Simulation summary

Li3Zn4SbS8 [P-4], (110) surface; r2SCAN meta-GGA; ionization potential: 5.89 eV
Pd2SbTe6 [R-3]; r2SCAN+rVV10; density: 7.69 g/cm³; energy above competing phases: 27 meV/atom; cohesive energy: 3.21 eV/atom; states at Fermi level: 0.51 per eV per atom
NaBaSr2GaSbAsTe2 [P21/c], neutral Te vacancy; r2SCAN+rVV10; change of the net moment by a vacancy: 0.00 μB
ThMn7Y7CaO24 [P1]; r2SCANh; formation energy: -3.10 eV per atom
Th2CN4 [P-3m1], (10-11)-oriented surface; r2SCAN meta-GGA (remark: on (10−11), next to N and Th); barrier to splitting gaseous H2 in r2SCAN: 0.36 eV; barrier to splitting adsorbed H2 in r2SCAN: 0.46 eV; transition-state energy for splitting H2 in r2SCAN: 0.36 eV; energy of H2's fragments side by side in r2SCAN: 0.03 eV
Mg5Na2B4N8 [C222]; r2SCAN meta-GGA; net magnetic moment: 0.00 μB per atom
Ir5ULa12O36 [P-1]; r2SCAN meta-GGA; formation energy: -2.64 eV per atom
V4N5 [I4/m], (100)-oriented surface; r2SCAN meta-GGA; work function: 4.50 eV
CsAs3O6 [P-1]; HSE06 hybrid DFT; formation energy: -1.36 eV per atom
Pt7Ir3Rb2Si5 [C2]; DFT (PBEsol); formation energy: -0.38 eV per atom
Rb2NO2Br [Pbca]; HSE06+D3; volume: 26.6 Å³ per atom
Mg3YSrLiN4 [P21/m]; r2SCAN meta-GGA; volume: 13.2 Å³ per atom
InCs3I4 [Im-3m]; r2SCAN+rVV10; electrons' distance to the next band at their edge: 1.18 eV; holes' least distance to the next band, among the states near their edge: 0.24 eV; hole mass in the lightest direction: 1.16 mₑ; hole mass in the heaviest direction: 1.16 mₑ; distance from the holes' edge to the other spin's: 0.00 eV; holes' distance to the next band at their edge: 0.92 eV
Bi2O6S [C2/c]; r2SCAN+rVV10; bulk modulus: 110 GPa
Li5CuCo3Si3O12 [Pc], (010) surface, on: cation; r2SCAN+U; adsorption energy of CO on a metal or metalloid ion: -1.48 eV; adsorption energy of H2O on a metal or metalloid ion: -0.79 eV; adsorption energy of CO on a metal or metalloid ion less that of H2O: -0.69 eV
AlNiBO4 [Pnma]; r2SCAN+U; bulk modulus: 202 GPa
lanthanum orthotantalate (LaTaO4) [Pna21]; r2SCAN meta-GGA (remark: without LO-TO splitting); highest zone-center phonon frequency: 882 cm⁻¹ [experiment: LaTaO4 (P21/c): highest zone-centre phonon 832 cm⁻¹ (polycrystal, 97.5% dense, infrared reflectivity fit)]
ThLa2 [I4/mmm]; r2SCAN+rVV10, from the elastic constants; longitudinal sound speed of a polycrystal: 2.77 km/s; shear sound speed of a polycrystal: 1.63 km/s; Debye temperature from the elastic constants: 164 K
Gd2BaKONI4 [C2/m]; r2SCAN+rVV10; volume: 32.3 Å³ per atom
CaCu5-type Cu5La, (10-10)-oriented surface, slab: large; r2SCAN meta-GGA; adsorption energy of H by r2SCAN: -0.79 eV; adsorption energy of CH3 by r2SCAN: 0.06 eV; adsorption energy of H less that of CH3 by r2SCAN: -0.85 eV
Os2IrO6 [Pnnm], neutral oxygen vacancy, O-rich; r2SCAN meta-GGA; formation energy: 3.99 eV
Gd3InS6 [Pnnm]; r2SCAN meta-GGA; bulk modulus: 83 GPa
ZrScC [P4/nmm]; r2SCAN meta-GGA; volume: 17.1 Å³ per atom
BeLa7Ca16Sb8O48 [P1]; r2SCANh; formation energy: -2.80 eV per atom
K8Ba8Nb7AsS32 [Pm]; HSEsol; formation energy: -1.53 eV per atom
Fe3O7As [R3m]; HSE06 hybrid DFT; calculated least direct gap: 3.91 eV
Cu2ZrScGeSi [I4mm]; r2SCAN meta-GGA; volume: 16.0 Å³ per atom
PbAu2Ca6Cs2Sb3 [P4mm]; r2SCAN+rVV10; elongation of the equilibrium shape: 1; flatness of the equilibrium shape: 2.9; share of the equilibrium shape on its main form of face: 60 %; mean surface energy of the equilibrium shape: 0.35 J/m²; formation energy of a 5 nm particle: -0.748 eV per atom; sphericity of the equilibrium shape: 0.75
ZrBe4N4 [C2/c]; r2SCAN meta-GGA; calculated band gap: 2.14 eV
Ti15Ga5Sn4 [Ima2]; r2SCAN meta-GGA (remark: the magnetic order is undecided); net magnetic moment: 0.00 μB per atom
PdRh2Mg5 [I4/mmm]; r2SCAN meta-GGA; formation energy: -0.43 eV per atom
IrSr3O6 [R-3]; a learned potential, on slabs that it relaxed and DFT didn't; mean surface energy of the equilibrium shape, from slabs that a learned potential relaxed and DFT didn't: 0.99 J/m²; share of the equilibrium shape on its main form of face, from slabs that a learned potential relaxed and DFT didn't: 47 %; flatness of the equilibrium shape, from slabs that a learned potential relaxed and DFT didn't: 1; elongation of the equilibrium shape, from slabs that a learned potential relaxed and DFT didn't: 1.02; sphericity of the equilibrium shape, from slabs that a learned potential relaxed and DFT didn't: 0.94